Calculated properties

* ilmenite ZnSnO₃, (101̄1) facet, 8.9 Å film: PBE0@PBE computed band gap 3.5 eV; vs measured: bulk ZnSnO3 (R-3): band gap = 3.7 eV (powder, optical absorption)
* rorisite (CaFCl): PBE+D4 electron effective mass m* 0.71 m0